compound & symmetry & system & functional & volume [Å³/atom] & observed \\
\hline
antiperovskite Cr₃GaN & - & without spin polarization & r2SCAN & 10.9 & - \\
rhombohedral Sn₂SeS & R3m & - & r2SCAN & 26.7 & - \\
orthorhombic Zr₂V₂O₉ & Cmce & - & r2SCAN & 14.7 & - \\
wurtzite gallium arsenide & - & - & HSE06 & 22.9 & GaAs (F-43m): volume 22.59 Å³/atom (diffraction) \\
tetragonal CaN₈ & I4/mmm & - & r2SCAN & 19.1 & - \\
CaY3 & Pm-3m & - & r2SCAN+rVV10 & 35.3 & - \\
monoclinic Y₅Ru₂ & C2/c & - & r2SCAN+rVV10 & 25.7 & - \\
hexagonal ThRhP & P6₃/mmc & - & PBEsol & 19.1 & - \\